Simulation summary

SevenNet-l3i5+D3(BJ) (machine-learned potential) run on zirconium dioxide (ZrO₂) (Pca2₁), (010) facet, film 15.2 angstroms in thickness finished: surface energy = 2.0 J/m2; vs measured: ZrO2 (monoclinic, P21/c): mean surface energy = 3.4 J/m² (surface enthalpy, anhydrous surface, averaged over facets, calorimetry on nanoparticles)
PBEsol run on nickel (Ni), (110) facet, film 3.7 angstroms in thickness finished: work function = 4.6 eV; vs measured: work function = 5.04 eV (fcc, single crystal, (110) face, photoemission)
PBE run on PdNiGe₂ (palladium nickel germanide) (Pmn2₁), (100) facet, film 3.5 angstroms in thickness (remark: doubtful: it includes the strain energy of another functional's geometry) finished: surface energy = 0.9 J/m2
LDA run on ordered SnS₀.₅Se₀.₅ (Pmn2₁), (100) facet, film 8.2 angstroms in thickness finished: ionization energy = 5.3 eV
LDA run on ordered Ga₀.₅In₀.₅As₀.₃₇₅P₀.₁₂₅Sb₀.₅ (P3m1) (remark: doubtful: it includes the strain energy of another functional's geometry) finished: energy of mixing from GaInAsSb and GaInPSb in the P3m1 structure = 0.078 meV/atom
LDA run on Mo1 S1 Se1 (Pnma), nanosheet, 1 ML finished: electron affinity = 4.3 eV
r2SCAN+D3(BJ)-ATM run on ordered Sn₀.₂₅Ge₀.₇₅ (P3̄m1), point defect Sb_Ge (site 2 of 3), site fraction 1/24 (remark: doubtful: it includes the strain energy of another functional's geometry) finished: substitution energy = 0.5 eV
MACE-MPA-0 (machine-learned potential) run on intermetallic Cu₃Sn (Pmmn) finished: volume = 14 Å³/atom; vs measured: volume = 14.05 Å³/atom (diffraction)
PBE run on Nb1 P1 S1 (Immm), (001) facet, film 12.0 angstroms in thickness finished: mean distance to the nearest neighbour = 2.464 Å, distance between the film's outermost nuclei = 10.77 Å, shortest distance between two atoms = 2.270 Å
rSCAN run on brucite-type H₂CdO₂, neutral point defect Oᵢ, biaxially strained by -1.6% in the (0001) plane (ordered-cell indices), supercell of 45 atoms finished: theoretical widest gap near the Fermi level = 1.972 eV, theoretical gap between filled and empty levels = 1.972 eV; vs measured: H2CdO2 (P-3m1): band gap = 4.45 eV (nanostructure, 40 nm, optical absorption)
LDA run on HfZrTiSe6 (R3), sheet, 1 layer finished: density of states within about 0.2 eV of the Fermi level = 0.148 states/eV per atom
LDA run on TiSnSe₄ (titanium tin selenide) (C2/m), nanosheet, 1 ML finished: work function = 5.9 eV
TPSS run on Hf2TiCN2 (P-3m1), neutral Hf vacancy, 24-atom cell finished: density of states within about 0.4 eV of the Fermi level = 0.277 states/eV per atom
PBEsol run on intermetallic Ni₃Fe (I4/mmm), (100) facet, film 3.5 angstroms in thickness finished: work function = 4.8 eV
PBE+D3(BJ) run on Na₂SrCdSb₂ (sodium strontium cadmium antimonide) (Pmc2₁) finished: theoretical band gap = 0.2 eV
GFN1-xTB (tight binding) run on ordered Si₀.₅Ge₀.₅ (R3m), biaxially strained by +0.5% in the (0001) plane ({111} in cubic notation) finished: theoretical widest gap near the Fermi level = 0.231 eV, theoretical gap between filled and empty levels = 0.231 eV; vs measured: Si0.5Ge0.5 (alloy, amorphous): optical gap = 1.43 eV (film, hydrogenated a-Si,Ge:H, about 50 at.% Ge, magnetron sputtered, Tauc plot)
r²SCAN run on ordered In₀.₅Al₀.₅P₀.₅Sb₀.₅ (R3m), neutral point defect V_P, 28-atom simulation cell, with respect to the elemental phases finished: formation energy = 3.2 eV
r²SCAN run on ZrTiNbN3 (C2) finished: theoretical band gap = 0.0 eV
PBE run on hafnon (hafnium silicate), (110) facet, film 7.0 angstroms in thickness finished: electron affinity = 3.6 eV
PET-OMat-S (machine-learned potential) run on CrZnTe₂ (chromium zinc telluride) (R3̄m) (remark: not the ground state; without LO-TO splitting) finished: highest zone-center phonon frequency = 196 cm-1
optB86b-vdW run on ordered Hf₀.₅Zr₀.₅C (R3̄m) finished: density of states within about 0.4 eV of the Fermi level = 0.156 states/eV per atom
PBEsol run on SrInSn (P63/mmc) finished: formation energy = -0.6 eV/atom
PBEsol run on C1 S1 Tl2 V1 (P6̄m2) finished: density of states within about 0.4 eV of the Fermi level = 0.503 states/eV per atom, spin polarisation near the Fermi level = 55.08 %, largest spin moment on one atom = 0.988 μB
PBE+D3(BJ) run on NbWSe₄ (niobium tungsten selenide) (C2/m) (remark: doubtful) finished: density of states within about 0.4 eV of the Fermi level = 0.458 states/eV per atom